Within PET-OMat-S (machine-learned potential), NaLi2BiBr6 (R-3) (remark: without LO-TO splitting) is found to have a highest Γ-point phonon frequency of 242 1/cm.
Within LDA, indium gallium nitride (In$_{4}$GaN$_{5}$) (C2/m) is found to have a computed energy gap of 0.3 eV. In the lab, Ga0.2In0.8N (alloy, P63mc) shows a band gap of 0.98 eV (film, 10 K, photoluminescence).
Within r2SCAN, stannite CuZn$_{2}$InS$_{4}$ (+0.8% [110] uniaxial strain) is found to have a computed direct gap E$_{g}$,dir of 1.178 eV.
Within PBEsol, the W-Mo-Ir-Co compound WMoIrCo (Pmmm) (in the unit cell of WMoIrPt) is found to have a net magnetic moment μ of 0.0 μB/atom.
cesium scandium sulfide (CsScS$_{2}$) (P6$_{3}$/mmc) (at p = 1.5 GPa) was studied in PBEsol, where its lowest optical-branch frequency at the BZ center (negative for an imaginary mode) equals 53.11 1/cm, its mean high-frequency relative permittivity equals 6.273, its static refractive index n(0) averaged over directions equals 2.505 and its linear birefringence (e-ray index minus o-ray index) equals -0.214.
the Sr-Ag-Zn compound Sr$_{2}$AgZn (Amm2) was studied in HSE06, where its volume equals 33 A^3/atom.
Cs2Zn2AsSb (P-6m2) was studied in GAM, where its heat of formation equals -0.2 eV atom⁻¹.
Within PET-OMAD-S (machine-learned potential), cadmium magnesium sulfide (CdMg$_{2}$S$_{3}$) (I$\bar{4}$m2) is found to have a C$_{44}$ of 25.32 GPa, an isotropic Poisson ratio (VRH) of 0.364, a longitudinal acoustic velocity (polycrystalline average) of 5.121 km s⁻¹, a transverse sound velocity v$_{t}$ of the polycrystalline aggregate of 2.367 km s⁻¹ and a Debye temperature from elastic constants of 278.2 K.
CoNiGeSi (Pmc2$_{1}$) was studied in SevenNet-0 (machine-learned potential), where its isotropic shear modulus μ (Hill approximation) equals 43.67 GPa, its E$_{VRH}$ equals 120.2 GPa, its isotropic Poisson ratio (VRH) equals 0.376, its longitudinal acoustic velocity (polycrystalline average) equals 5.518 km s⁻¹, its transverse sound velocity v$_{t}$ of the polycrystalline aggregate equals 2.461 km s⁻¹ and its Debye temperature from elastic constants equals 355.5 K.
Within SevenNet-0 (machine-learned potential), titanium niobium carbide (TiNb$_{3}$C$_{4}$) (Pm$\bar{3}$m) is found to have a heat of formation of -0.6 eV atom⁻¹.
the Nb-V-Rh compound Nb$_{2}$VRh (P4/mmm) (+3% (001) biaxial strain) was studied in revTPSS, where its density of states N(E) averaged over approximately E$_{F}$ ± 0.2 eV equals 0.933 states/eV per atom, its average Fermi velocity equals 2.993 10⁵ m/s, its E(ε) − E(0) equals 26.40 meV/atom and its direction-averaged in-plane stress σ$_{ip}$ (positive for tension) equals 8.899 GPa.
Within r2SCAN+SOC, SrMgAl4 (P6/mmm) is found to have a heat of formation of -0.2 eV atom⁻¹.
rocksaline MgMoN$_{2}$ (ε = +2% along [0001], all other strain components zero) was studied in PBEsol (remark: without LO-TO splitting), where its highest Γ-point phonon frequency equals 762 1/cm.
gallium selenide (GaSe) (C2/m) was studied in r2SCAN+D3(BJ), where its crystallographic density D$_{x}$ equals 5.018 g/cm3, its mean NN distance equals 2.441 Å and its mean interatomic distance between selenium and its 3 nearest neighbouring atoms equals 2.458 Å. Experimentally, GaSe (phase not stated) has a density of 5.03 g/cm³ (298 K).
Within HSE06, yttrium vanadium sulfide (YVS$_{4}$) (I4$_{1}$/amd) is found to have a computed energy gap of 1.4 eV.
Within LAK, MgAg2ZrSe4 (I-42m) is found to have a m$_{h}$* (harmonic average over directions) of 1.692 m₀.